DFT results

With DFT (PBEsol), we obtain for Cd2Zn3Se5 (R3m) a volume of 24.6 Å³ per atom. Calculations on ZrIr4Zn (F-43m) (at 3 GPa) with MACE-MPA-0 (machine-learned potential) yield a volume of 16.2 Å³ per atom. Calculations on PbZn4S5 (I-4m2) with DFT (PBE) yield a volume of 22.7 Å³ per atom. Calculations on SrPbO3 (Pm-3m) with DFT (PBEsol) yield a volume of 15.1 Å³ per atom. As measured, SrPbO3 (Pnma) has a volume of 14.54 Å³/atom (diffraction). With DFT (PBE), we obtain for TaVSe5 (C2/m) a volume of 28.0 Å³ per atom. Calculations on hexagonal InN (+2.4% biaxial strain in the (0001) plane) with PET-OMat-S (machine-learned potential) yield a volume of 16.6 Å³ per atom. When unstrained InN (P63mc) is measured, the volume is 15.39 Å³/atom (diffraction). With rev-vdW-DF2, we obtain for Ge2BiGaTe5 (R3m) a volume of 29.5 Å³ per atom. Calculations on HgPtBi (P4/nmm) (at 1.5 GPa) with MACE-MPA-0 (machine-learned potential) yield a volume of 22.2 Å³ per atom.